Simulation summary

Q: What does r2SCAN+rVV10 give for MgLuLiTe3 (R3m)?
A: The E_f is -1.28 eV/atom.

Q: What does r2SCAN+rVV10 give for Lu2Li3As3 (R-3m)?
A: The volume per atom is 18.1 Å^3/atom.

Task: estimate the PBE result for TbOBr (P4/nmm) (remark: 4f moments left out).
Answer: magnetic moment per atom 0.00 μ_B/atom

Task: estimate the r2SCAN+D4 result for C5H4O2S2 (P-1).
Answer: volume per atom 12.3 Å^3/atom

Q: What does derived from the RPA on formation and cohesion (on PBEsol's orbitals) give for PtPb4 (P4/nbm)?
A: The RPA formation energy of the compound per Pb atom is -0.18 eV.

Task: estimate the r²SCAN result for BaVS3 (P4/mmm).
Answer: density ρ 4.41 g/cm³, energy of cohesion 4.63 eV/atom and DOS at E_F 0.60 per eV per atom
Experiment gives BaVS3 (hexagonal, P63/mmc) a density of 4.28 g/cm³ (X-ray diffraction).

Q: What does r²SCAN give for Mn2Rb3Br7 (P63)?
A: The E_f is -1.64 eV/atom.

Q: What does r2SCAN+U give for CrF4 (I41)?
A: The volume per atom is 14.0 Å^3/atom.
In the lab, CrF4 (C2/c) shows a volume of 12.42 Å³/atom (diffraction).